Calculated properties

With PBE+U, we obtain for V2S2O11 in C2/c a unit-cell parameter a of 15.33 angstrom, a b lattice parameter of 5.499 angstrom, a cell length c of 10.19 angstrom and a lattice angle β of the conventional cell of 108.6 °. With optB88-vdW, we obtain for Ga4AlAs5 in R3m, #160 a calculated minimum direct band gap of 0.167 eV. When Al0.2Ga0.8As (alloy, F-43m) is measured, the band gap is 1.7 eV (film, host layers of quantum well solar cell). Calculations on ZrHf3Si4 in Pm (on the lattice of ZrTi3Si4) with LDA yield a density of states within about 0.2 eV of the Fermi energy of 0.227 states/eV per atom. With r²SCAN, we obtain for cubic lanthanum cobaltite in Pm-3m, #221 (10 GPa) (remark: doubtful) a magnetic moment of 0.00 μ_B/atom. In the lab, LaCoO3 (phase not stated) shows a saturation moment per atom of 0.12 μB (10 K, tensile-strained epitaxial film on LSAT(110), magnetization curve). With GGA-PBE, we obtain for bismuth niobate (BiNbO4) in Cmmm, #65 an average electron effective mass of 0.54 m_e. With GGA-PBEsol, we obtain for Mn3Co2Ni7 in P2/m, #10 ((001) in-plane biaxial strain of +0.8%) a V/N of 10.7 Å^3/atom. Calculations on rock-salt cesium fluoride (3 GPa) with r²SCAN+rVV10 yield an average electron effective mass of 0.55 m_e. With GGA-PBE, we obtain for SnSiO4 in F-43m a Hill shear modulus of 24.13 GPa, an aggregate Young's modulus Y (VRH) of 66.89 GPa, a C11 of 113.9 GPa, a C12 of 90.06 GPa and a C44 of 38.57 GPa. With rSCAN, we obtain for GeBiSbSe4 in I-4m2, #119 (4 GPa) a calculated band gap E_g of 0.00 eV. Calculations on Ti2Rh5Co2Al5 in P4mm, #99 with SevenNet-l3i5 (machine-learned potential) yield a Hill shear modulus of 51.39 GPa, an aggregate Young's modulus Y (VRH) of 142.1 GPa, a C11 of 236.4 GPa, a C12 of 179.3 GPa, a C13 of 190.2 GPa and a C33 of 229.5 GPa. Calculations on CsPbIClBr in Pmmm, #47 (+3% [010]/[100] shear strain) with GGA-PBE yield an average electron effective mass of 0.19 m_e. Calculations on cobalt digermanide (CoGe2) in Cmce, #64 with r²SCAN yield a theoretical density of 8.007 g/cm³, a mean distance to the closest neighbouring atom of 2.447 angstrom, a unit-cell parameter a of 10.81 angstrom, a b lattice parameter of 5.598 angstrom, a cell length c of 5.600 angstrom and an average of the 9 shortest interatomic distances from the Co site of 2.460 angstrom. In the lab, CoGe2 (face-centered orthorhombic) shows a density of 7.5 g/cm³. With GGA-PBE, we obtain for Mn3IrN in P-4m2 (-0.8% uniaxial strain along [100]) a V/N of 11.5 Å^3/atom. Measurements on unstrained Mn3IrN (Pm-3m) find a volume of 11.98 Å³/atom (diffraction). With GGA-PBEsol, we obtain for Sn3Ge5 in P3m1 (-1% biaxial strain in the (0001) plane) a strain energy of 2.424 meV per atom and an average in-plane stress (tensile positive) of -1.340 GPa. With HSE06@PBE, we obtain for Ca2LaTaO6 in Pmm2, #25 (2 GPa) a calculated band gap E_g of 3.65 eV. With GGA-PBEsol, we obtain for C in R-3 a V/N of 5.5 Å^3/atom. When C (Fd-3m) is measured, the volume is 5.67 Å³/atom (293 K, diffraction).